Simulation summary

compound  space group  theory  remark  result  observed
Zr8Pt3Ag  P4/mmm  r2SCAN meta-GGA  -  plasma frequency 4.12 eV; rms Fermi velocity 5.34 ×10⁵ m/s; resistivity times mean free path 16.2 ×10⁻¹⁶ Ω m²; lowest plasma frequency 2.93 eV; highest plasma frequency 4.61 eV; resistivity times mean free path along best axis 12.8 ×10⁻¹⁶ Ω m²  -
RbNaSb2O4  C2  r2SCAN meta-GGA  -  electron mass (along b) 0.65 m_e; electron mass (at 3° from c) 0.68 m_e; electron mass (at 3° from the normal to the bc plane) 0.97 m_e  -
YCr6Si6  Amm2  r2SCAN meta-GGA  -  plasma frequency 1.71 eV; rms Fermi velocity 1.91 ×10⁵ m/s; resistivity times mean free path 36.5 ×10⁻¹⁶ Ω m²; lowest plasma frequency 1.23 eV; highest plasma frequency 2.04 eV; resistivity times mean free path along best axis 27.0 ×10⁻¹⁶ Ω m²  -
V2MoMn  Fm-3m  r2SCAN meta-GGA  -  mean spins with what they induce (V) 0.91 μB; mean spins with what they induce (Mn) 2.31 μB  -
NiAu2GaO6  C2/c  r2SCAN+U  -  elastic constant (C46) 23.9 GPa  -
Ba3Pt3Sn  Cmcm  r2SCAN meta-GGA  -  states at Fermi level with spin-orbit coupling 0.69 per eV per atom  -
Rb3CaNi2F9  P-3m1  r2SCAN+U  -  electrons per atom (filled shells, Rb 4p) 6.0; band centre from the valence band top (filled shells, Rb 4p) -7.67 eV; electrons per atom (filled shells, Ni 3d) 8.1; band centre from the valence band top (filled shells, Ni 3d) -1.37 eV; electrons per atom (filled shells, F 2p) 5.8; band centre from the valence band top (filled shells, F 2p) -2.17 eV  -
tausonite (strontium titanate)  -  r2SCAN meta-GGA  -  gap slope with pressure 12.3 meV/GPa; calculated gap slope with log volume -2.32 eV; calculated least direct gap slope with log volume -1.72 eV; hydrostatic bulk modulus 190 GPa  bulk modulus = 168.6 GPa (pulse-echo ultrasonics at ambient conditions)
C10H8Cu2N8  P21/c  r2SCAN+rVV10  -  volume 10.0 Å³/atom  -
ErZnIn  P63/mmc  r2SCAN meta-GGA  4f levels left out  calculated band gap 0.00 eV  -
TaNb2B2  P4/mbm  r2SCAN meta-GGA  -  permittivity at 633 nm (ε1) 5.2; permittivity at 633 nm (ε2) 24  -
Y5TeSe5  C2/m  r2SCAN+rVV10  -  band centre from the Fermi level (filled shells, Se 4p) -4.39 eV  -
KHg2RuBr8  P-1  r2SCAN+rVV10  -  electron mass (at 13° from the normal to the ab plane) 3.7 m_e; electron mass (at 20° from [110]) 7.5 m_e; electron mass (at 18° from [1−10]) 15 m_e  -
ramsdellite titanium dioxide  Pnma  r2SCAN meta-GGA  -  hole mass (along a) 1.4 m_e; hole mass (along c) 1.5 m_e; hole mass (along b) 6.7 m_e  TiO2 (anatase, I41/amd): hole mass = 0.8 m_e (298 K), hole mass = 0.8 m_e
Sr2InSi  Amm2  r2SCAN meta-GGA  -  shear modulus 28.2 GPa; Young's modulus 67.6 GPa; Poisson ratio 0.20; density 4.12 g/cm³; hydrostatic bulk modulus 37.2 GPa; universal anisotropy index 0.12  -
RbMgFe2Cl8  C2/m  r2SCAN+U+rVV10  -  site moments (Fe) 3.71 μB  -